Calculated properties

According to B3LYP, a neutral Se interstitial in NaAuPbSe2 in P-1 (30-atom cell) has a computed widest gap near the Fermi level of 2.056 eV and a computed gap between filled and empty levels of 2.056 eV. At the optB88-vdW level, YSc2InN4 in C2/m shows a computed widest gap near the Fermi level of 0.788 eV and a computed gap between filled and empty levels of 0.788 eV. At the PBEsol level, Li replacing Zn (site 4 of 4) in Mg4Zn4S7Se in P3m1 (on 1 of 12 sublattice sites) shows a computed widest gap near the Fermi level of 2.155 eV and a computed gap between filled and empty levels of 0.000 eV. According to HSE06, Ga replacing As in Sb2AsS2 in C2/m (Ga doping level: 25%) has a computed widest gap near the Fermi level of 0.925 eV and a computed gap between filled and empty levels of 0.925 eV. According to r2SCAN, Sn replacing Al (site 1 of 2) in ScAlN2 in P3m1 (on 1 of 8 sublattice sites) has a computed widest gap near the Fermi level of 3.180 eV and a computed gap between filled and empty levels of 0.000 eV. At the r²SCANh level, Pt substituting for Hf (site 2 of 3) in Hf3ZrS7Se in Pm (1 in 6) shows a computed widest gap near the Fermi level of 1.385 eV and a computed gap between filled and empty levels of 1.385 eV. According to HSEsol, Sb replacing Pb in a sheet of CaPb2O2Cl2 (on 1 of 10 sublattice sites) has a computed widest gap near the Fermi level of 2.320 eV, a computed gap between filled and empty levels of 1.601 eV, a net spin moment of the cell of 1 μB and a largest spin moment on one atom of 0.133 μB. According to RS-DDH, gittinsite (CaZrSi2O7) has a computed widest gap near the Fermi level of 7.760 eV and a computed gap between filled and empty levels of 7.760 eV. According to PBEsol+U, BaV2O6 in C222 has a computed widest gap near the Fermi level of 2.917 eV and a computed gap between filled and empty levels of 2.917 eV. According to HSE06+D3(BJ), a neutral vacant Se site (site 3 of 5) in In7GaTe3Se5 in P3m1 (calculated in a cell of 48 atoms) has a computed widest gap near the Fermi level of 0.685 eV and a computed gap between filled and empty levels of 0.685 eV. According to LDA, a neutral vacant Se site (site 2 of 5) in K2Y4Cu4Se9 in C2/m (calculated in a cell of 38 atoms) has a computed widest gap near the Fermi level of 0.691 eV and a computed gap between filled and empty levels of 0.691 eV. According to DSH, MgAl4O7 in C2/c has a computed widest gap near the Fermi level of 8.471 eV and a computed gap between filled and empty levels of 8.471 eV. At the DD-r²SCANH level, MgHgZnS3 in P3m1 shows a computed widest gap near the Fermi level of 2.387 eV and a computed gap between filled and empty levels of 2.387 eV. At the HSE06 level, Cs replacing Ba (site 1 of 2) in Ba2ZnO3 in C2/c (on 1 of 8 sublattice sites) shows a computed widest gap near the Fermi level of 4.277 eV and a computed gap between filled and empty levels of 0.000 eV. According to HSE06, Se substituting for N (site 2 of 4) in Y3Sc4InN8 in P-4m2 (1 in 16) has a computed widest gap near the Fermi level of 1.089 eV and a computed gap between filled and empty levels of 0.000 eV. At the HSE06 level, C replacing O (site 3 of 4) in orthorhombic LaTaO4 (on 1 of 16 sublattice sites) (remark: doubtful) shows a computed widest gap near the Fermi level of 2.001 eV. According to SCAN0, Pt replacing Ga in wolframite-type GaTaO4 (on 1 of 4 sublattice sites) (remark: doubtful) has a computed widest gap near the Fermi level of 2.376 eV. Experimentally, undoped GaTaO4 (P2/c) has a band gap of 4.61 eV (powder, diffuse reflectance). According to HSE06+D3, a neutral vacant F site in POF in P21 (calculated in a cell of 36 atoms) has a computed widest gap near the Fermi level of 2.854 eV, a computed gap between filled and empty levels of 2.854 eV, a net spin moment of the cell of 1 μB and a largest spin moment on one atom of 0.374 μB. According to HSE06, a neutral vacant O site (site 1 of 2) in Ca3RuO6 in R-3 (calculated in a cell of 40 atoms) has a computed widest gap near the Fermi level of 0.919 eV, a computed gap between filled and empty levels of 0.387 eV, a net spin moment of the cell of 10 μB and a largest spin moment on one atom of 1.832 μB. At the HSE12s level, K replacing Sr (next to 1 Br, 2 Cl and 3 P) in Sr4P2ClBr in P2/m (on 1 of 16 sublattice sites) shows a computed widest gap near the Fermi level of 1.330 eV, a computed gap between filled and empty levels of 0.359 eV, a net spin moment of the cell of 1 μB and a largest spin moment on one atom of 0.343 μB. At the HSE06 level, In replacing Ni in monoclinic NiWO4 (on 1 of 4 sublattice sites) (remark: not the ground state) shows a computed widest gap near the Fermi level of 3.278 eV, a computed gap between filled and empty levels of 0.000 eV, a net spin moment of the cell of 5 μB and a largest spin moment on one atom of 1.692 μB. Experiment gives undoped NiWO4 (wolframite, P2/c) a band gap of 2.97 eV. According to HSE06, Ga2AlNP2 in I-4m2 has a computed widest gap near the Fermi level of 1.491 eV and a computed gap between filled and empty levels of 1.491 eV. According to evGW@r²SCAN, double perovskite Sr2AlTaO6 has a computed widest gap near the Fermi level of 6.094 eV and a computed gap between filled and empty levels of 6.094 eV. According to r2SCAN, In substituting for Hg in Cd3Hg2S3Se2 in C2 (1 in 6) has a computed widest gap near the Fermi level of 0.625 eV and a computed gap between filled and empty levels of 0.000 eV.